| compound | space group | system | theory | mean atomic volume [A^3/atom] | expt. |
|---|---|---|---|---|---|
| 4H-SiC | - | at 15 GPa | MEAM (force field) | 9.8 | SiC (51-layer polytype, R3m) at ambient pressure: volume 10.34 Å³/atom (diffraction) |
| ordered CdTe0.5Se0.5 | No. 8 | - | PBE | 32.7 | - |
| Pd | - | at 5 GPa | MEAM (force field) | 14.4 | Pd (Fm-3m) at ambient pressure: volume 14.71 Å³/atom (diffraction) |
| Ga5AlP2As4 | R3 | at 2 GPa | GFN1-xTB (tight binding) | 22.4 | - |
| Sc6YN7 | No. 71 | - | SevenNet-0+D3(BJ) (machine-learned potential) | 11.7 | - |
| 2H-SnS2 | - | -1.6% biaxial strain in the (0001) plane | MACE-MPA-0+D3(BJ) (machine-learned potential) | 21.7 | - |
| wurtzite AlSb | - | - | PBEsol | 29.2 | AlSb (F-43m): volume 28.86 Å³/atom (diffraction) |
| rock-salt LaSe | Fm-3m | - | PET-OMAD-S (machine-learned potential) | 27.3 | volume 27.65 Å³/atom (diffraction) |
| MoN | No. 216 | - | PET-OMAD-S (machine-learned potential) | 12.2 | MoN (P63mc): volume 10.01 Å³/atom (diffraction) |
| Ba2OS | R-3m | +1% biaxial strain in the (0001) plane | PET-OMat-S (machine-learned potential) | 27.7 | - |
| ordered Ge0.625Si0.375 | No. 8 | +1% biaxial strain in the (001) plane | PET-MAD-S 1.6 (machine-learned potential) | 22.0 | - |
| Hf3Ge2 | No. 127 | -2% biaxial strain in the (110) plane | CHGNet 0.3.0 (machine-learned potential) | 18.7 | - |
| ordered Ge0.25Sn0.75S1.25Se0.75 | No. 6 | - | optB88-vdW | 24.1 | - |
| RuO2 | No. 136 | +2.4% biaxial strain in the (001) plane | PBEsol | 10.6 | unstrained RuO2 (P42/mnm): volume 10.45 Å³/atom (diffraction) |
| CuTaS3 | No. 62 | -2% biaxial strain in the (001) plane | PBEsol | 18.6 | unstrained CuTaS3 (Pnma): volume 19.80 Å³/atom (diffraction) |
| NbReS2Te2 | No. 31 | - | r2SCAN+D3(BJ) | 22.2 | - |
| SnO | No. 216 | - | rev-vdW-DF2 | 20.2 | SnO (P4/nmm): volume 18.13 Å³/atom (296 K, diffraction) |
| α-Ti | - | at 8 GPa | MACE-MPA-0 (machine-learned potential) | 16.4 | Ti (P63/mmc) at ambient pressure: volume 17.66 Å³/atom (diffraction) |
| PbFCl-type BaHCl | - | - | r2SCAN+rVV10 | 22.8 | volume 23.29 Å³/atom (diffraction) |
| PtPdGeSi | No. 11 | +0.5% biaxial strain in the (001) plane | PET-OMat-S (machine-learned potential) | 16.1 | - |
| HfSn3O8 | No. 47 | at 4.5 GPa | PBEsol | 10.7 | - |
| TlCuO | No. 47 | - | PBE | 19.6 | - |
| MgZn2S2Se | No. 156 | -3% biaxial strain in the (0001) plane | LAK | 21.3 | - |
| In2GaSb3 | No. 156 | +2% biaxial strain in the (0001) plane | PBEsol | 33.5 | - |